Simulation summary

Experiment gives unstrained Sr2In2O5 (Ima2) a volume of 15.46 Å³/atom (diffraction).
Task: estimate the r2SCAN result for brownmillerite Sr2In2O5 in Ima2 (-1% uniaxial strain along [001]).
Answer: V/N 15.5 Å³/atom

Task: estimate the PBEsol result for TiTa2N in P4/nmm.
Answer: bulk modulus B 222 GPa